crystal	symmetry	system	functional	compression modulus [GPa]	experiment
mullite-type Mn2BiO5	-	-	r2SCAN0, Reuss's bound, as under hydrostatic pressure	143	bulk modulus 138 GPa (synchrotron powder XRD in diamond anvil cell)
zinc-blende aluminium arsenide	-	-	OFR2	75	bulk modulus 74 GPa (zincblende)
GdFe3(BO3)4	R32	-	r2SCAN	180	-
cubic potassium metaniobate	-	-	optB86b-vdW	185	KNbO3 (orthorhombic, Amm2): bulk modulus 143 GPa (300 K, isothermal, Murnaghan fit up to 12 GPa, X-ray diffraction under pressure)
NaCl-type samarium(II) sulfide	-	4f states included as valence states	PBE	55	bulk modulus 47.5 GPa (approximate value)
α-titanium aluminium carbide 312	-	-	revPBE	153	bulk modulus 165 GPa (sound velocities)
A-type lanthanum sesquioxide	-	-	PBEsol, Reuss's bound, as under hydrostatic pressure	117	bulk modulus 113 GPa (A-type hexagonal)
tetragonal Pb2CsBr5	-	-	r2SCAN0	14	bulk modulus 11.5 GPa (tetragonal layered, high-pressure diffraction)
inverse spinel magnesium thioindate	Imma, no. 74	-	rVV10	66	-
rock-salt barium monosulfide	Fm-3m, no. 225	-	PBEsol, Reuss's bound at 300 K, on the crystal relaxed again in that	44	bulk modulus 55.1 GPa (diamond-anvil powder XRD)
yttrium nickel borocarbide	I4/mmm, no. 139	-	BEEF-vdW	178	bulk modulus 201.6 GPa (single crystal, 77 K, from ultrasonic single-crystal elastic constants)
smithsonite (zinc(II) carbonate)	R-3c, no. 167	-	r2SCAN	143	bulk modulus 124 GPa